Computed values

## rock salt MgS (Fm-3m, cubic)
MACE-MPA-0 (machine-learned potential) results
V/N: 18 Å3/atom
measured: volume = 17.61 Å³/atom (diffraction)

## V2ZnCdO7 (C2, monoclinic), biaxially strained by +0.75% in the (001) plane
PET-OMat-S (machine-learned potential) results
V/N: 14 Å3/atom

## SnGeSi2O8 (P3, trigonal)
DFT-PBEsol results
V/N: 18 Å3/atom

## In2SeS (R3m, rhombohedral)
PBE+D3(BJ) results
V/N: 28 Å3/atom

## Co2Ti2Ba2As4O (I4/mmm, tetragonal)
DFT-PBE results
V/N: 20 Å3/atom

## MgGeN2 (P3m1, trigonal), pressure: 8 GPa
WC results
V/N: 11 Å3/atom

## Sr2Mn3CuO6 (Fmmm)
PBE+U results
V/N: 14 Å3/atom

## TiZrGe2 (Amm2, orthorhombic), biaxially strained by +1% in the (001) plane
DFT (LDA) results
V/N: 17 Å3/atom

## SnZnO2 (Pmma)
DFT (LDA) results
V/N: 17 Å3/atom

## tetragonal BaTiO3 (P4mm), -1.5% biaxial strain in the (100) plane
DFT-PBEsol results
V/N: 13 Å3/atom
measured: unstrained BaTiO3 (P4mm): volume = 12.81 Å³/atom (298 K, diffraction)

## TiGe2O6 (C2, monoclinic), biaxially strained by +1.5% in the (001) plane
DFT-PBEsol results
V/N: 16 Å3/atom

## HfTi3CN3 (R3m, rhombohedral), biaxially strained by +2% in the (0001) plane
GFN1-xTB (tight binding) results
V/N: 10 Å3/atom